DFT results

According to MS-B86bl, VSeS in R-3m has a magnetic moment of 0.30 Bohr magnetons per atom.
According to optB88-vdW, Ti2FeNi9 in P4/mmm has a magnetic moment of 0.39 Bohr magnetons per atom.
According to WC, Fe2CoPt in I4/mmm has a magnetic moment of 1.76 Bohr magnetons per atom.
According to HSE06, ZnOsSr2O6 in C2/m has a magnetic moment of 0.20 Bohr magnetons per atom.
According to AM05+SOC, AlFeRuTi in F-43m has a magnetic moment of 0.20 Bohr magnetons per atom.
According to LDA (VWN), Ni2Cu in P-3m1 (-0.75% biaxial strain in the (0001) plane) has a magnetic moment of 0.28 Bohr magnetons per atom.
In the lab, GaCoU (P-62m) shows a saturation moment per atom of 0.2167 μB (spontaneous magnetization). At the optB88-vdW+SOC level, GaCoU in P-62m shows a magnetic moment of 0.31 Bohr magnetons per atom.
In experiments on MnGe (P213), the saturation moment per atom is 1 μB (cubic B20 (FeSi type), ceramic, high-field magnetisation). At the PBEsol level, MnGe in P213 shows a magnetic moment of 0.93 Bohr magnetons per atom.